First-principles data

Crystal; Space group; System; Functional; Cell volume per atom [Å^3/atom]; experiment
La1 O4 W1; Cmmm, #65; -; GGA-PBEsol; 14.2; -
Cs1 S1; P-6m2, #187; -; r²SCAN; 39.7; Cs1 S1 (Immm): volume = 43.97 Å³/atom (diffraction)
Cu1 La2; I4/mcm, #140; -; MS0; 27.9; -
RbPtO6Cl; P312; -; r2SCAN+rVV10; 14.4; -
barium zinc oxide; Cmcm, #63; -; LDA; 14.7; BaZnO2 (P3121): volume = 16.84 Å³/atom (diffraction)
TiPd4; I4/m; -; r²SCAN; 14.9; -
Ge4 V1 W1; C2/m, #12; -; BEEF-vdW; 15.2; -
Pt1 S6 Sn1 Ti1; R3, #146; at 6 GPa; LDA; 17.2; -